Calculated properties

## triclinic InSr2NaI2Br4 (P1)
DFT-HSE06 results
cell volume per atom: 40.1 Å³ per atom

## orthorhombic GaZn2Hf (F222)
DFT-r2SCAN results
calculated density: 9.494 g/cm3
⟨dNN⟩: 2.824 angstrom
mean bond length at the Ga site for 12-fold coordination: 2.863 angstrom
mean bond length at the Zn site for 12-fold coordination: 2.863 angstrom

## rhombohedral AlGaAsSb (R3m), +3% shear strain between [11-20] and [0001]
DFT-HSE06 results
computed minimum direct band gap: 0.463 eV

## B1 PbSe
DFT-PBEsol results
remark: without LO-TO splitting
highest-frequency Γ mode without LO–TO splitting: 52 cm-1
measured: zone-centre TO phonon 44 cm⁻¹ (NaCl type, 77 K)

## tetragonal Zn4CdSTe4 (I-4)
DFT-HSE06 results
computed electronic band gap: 2.09 eV

## monoclinic HfPbK2Te4 (P2/m), at 1.5 GPa
DFT-HSE06 results
lowest Γ-point phonon frequency excluding acoustic modes (imaginary reported as negative): 38.04 cm-1

## tetragonal Sn4PbSeTe4 (I4mm)
DFT-HSE06 results
computed electronic band gap: 0.36 eV

## orthorhombic Mo2Ta (Cmme)
r2SCAN+SOC results
cell volume per atom: 16.4 Å³ per atom

## trigonal Ba3P2O2Se6 (P-3m1), +0.75% biaxial strain in the (0001) plane
PBEsol+D3(BJ) results
computed electronic band gap: 1.13 eV

## cubic LuLiRb2F6 (Fm-3m)
DFT-HSE06 results
formation energy from the elements: -3.46 eV per atom

## monoclinic W2SeSO8 (Cm)
DFT-PBEsol results
electronic density of states near the Fermi level (within about 0.4 eV): 0.235 states/eV per atom
highest zone-center phonon frequency of the computed cell: 962.5 cm-1

## hexagonal Ru6TiW (P-6m2)
DFT-PBEsol results
lowest Γ-point phonon frequency excluding acoustic modes (imaginary reported as negative): 76.39 cm-1

## trigonal Al3Ga2InN6 (P3m1)
PET-OMat-S (machine-learned potential) results
cell volume per atom: 11.9 Å³ per atom

## cubic AlCo2Ta (Fm-3m)
WC results
electronic density of states near the Fermi level (within about 0.2 eV): 0.434 states/eV per atom
mean magnitude of the group velocity on the Fermi surface: 2.913 10⁵ m/s
spin polarization near EF: 19.58 %
maximum local spin moment: 1.014 μ_B
measured: ordered moment 0.75 μB (for Co)

## tetragonal PtBa3O4 (I4/mmm)
DFT-r2SCAN results
remark: doubtful
conduction-band effective mass: 0.52 m0

## wurtzite ZnTe (P63mc)
DFT-PBEsol results
lowest Γ-point phonon frequency excluding acoustic modes (imaginary reported as negative): 39.59 cm-1
directionally averaged lattice thermal conductivity κL at room temperature: 17.48 W/m·K
lattice contribution to the thermal conductivity normal to the c axis at room temperature: 17.22 W/m·K
c-axis lattice thermal conductivity at room temperature: 18.01 W/m·K
directionally averaged lattice thermal conductivity at room temperature without isotope scattering: 18.12 W/m·K
measured: ZnTe (F-43m): thermal conductivity 0.18 W/(cm K), or 18 W/(m K) (300 K, lattice part), thermal conductivity 18 W/(m K) (300 K)